Hf$_{3}$Zr$_{4}$TaN$_{8}$ (hafnium zirconium tantalum nitride) (space group R$\bar{3}$m), Pb dopant on a Zr site (PbZr) (site 1 of 2), 1 in 8 / HSEsol / near-Fermi-level density of states (DOS, window half-width ≈ 0.4 eV) 0.270 states/eV per atom
Ba-Rh compound Ba$_{2}$Rh (space group P$\bar{3}$m1), (11$\bar{2}$0)-oriented surface, 11.1 Å film / HSE06 / WF 2.2 eV
LaGaSe2 (space group Pm) / HSE06 / E$_{form}$ -1.6 eV/atom
RhNiCu2 (space group R-3m), (11-20) surface, 3.9 Å film / r2SCAN / near-Fermi-level density of states (DOS, window half-width ≈ 0.2 eV) 0.822 states/eV per atom / spin polarisation of the electronic states near the Fermi level -39.28 % / max. atomic spin moment m$_{s}$ 0.815 Bohr magnetons
Nb-Ga compound NbGa (space group I4$_{1}$/amd), (001)-oriented surface, 14.8 Å film / PBEsol / calculated band-gap energy 0.0 eV
NiSeS (space group R-3m) / r²SCAN+rVV10 / calculated band-gap energy 0.0 eV
TaNb$_{5}$As$_{2}$P$_{4}$ (space group P1), neutral Ta vacancy (VTa), 48-atom cell / HSE06 / calculated E$_{gap}$ (HOMO-LUMO) 0.000 eV
Ta-Ir compound Ta$_{4}$Ir (space group I4/m), Cu dopant on an Ir site (CuIr), 1 in 5 / LDA / near-Fermi-level density of states (DOS, window half-width ≈ 0.4 eV) 0.731 states/eV per atom
Ga$_{3}$Al$_{5}$P$_{5}$As$_{3}$ (space group Cm) / r2SCAN / unit-cell parameter a 25.70 angstrom / unit cell dimension b 3.924 angstrom / unit-cell edge length c 6.788 angstrom
Nb-V-Mo-Cr compound Nb$_{4}$VMo$_{3}$Cr$_{16}$ (space group P$\bar{4}$3m) / r2SCAN / mass density 8.088 g cm⁻³ / average nearest-neighbour interatomic distance 2.540 angstrom / unit-cell parameter a 6.816 angstrom / average bond length from V to its 16 closest atoms 2.844 angstrom / average bond length from Mo to its 16 closest atoms 2.861 angstrom
Ti-Rh-Fe compound TiRh$_{2}$Fe (space group C2/m) / PBEsol+DMFT / largest lasting magnetic moment of any d shell in the paramagnetic regime 1.915 Bohr magnetons / maximum instantaneous local moment of a d shell 2.417 Bohr magnetons / mass enhancement m*/m 3.145
Gd2S3-type Sc$_{2}$O$_{3}$ (space group Pnma) / HSE06 / bulk elastic modulus 171 GPa [experiment: Sc2O3 (Ia-3): bulk modulus 198 GPa (single crystal, equation of state)]
FeAlO$_{4}$ (iron aluminum oxide) (space group I4$_{1}$md), neutral Fe-on-Al antisite defect (FeAl), 36-atom cell / PBEsol (remark: not the ground state) / total spin moment per cell 19 Bohr magnetons / max. atomic spin moment m$_{s}$ 1.966 Bohr magnetons
CuMo$_{7}$N$_{8}$ (copper molybdenum nitride) (space group P3m1), far pair / r2SCAN / unit-cell parameter a 5.755 angstrom / unit-cell edge length c 11.18 angstrom / shortest Cu···Cu pair distance d$_{min}$ 5.588 angstrom
Hf-Ti-Al-Ga compound Hf$_{4}$Ti$_{4}$Al$_{15}$Ga (space group P1), middle pair / r2SCAN / near-Fermi-level density of states (DOS, window half-width ≈ 0.4 eV) 0.367 states/eV per atom / pair binding energy (negative = bound) 0.004 eV
Ta$_{2}$AlO$_{6}$ (tantalum aluminum oxide) (space group P4$_{2}$/mnm), (100)-oriented surface, 7.0 Å film / r2SCAN / calculated band-gap energy 0.0 eV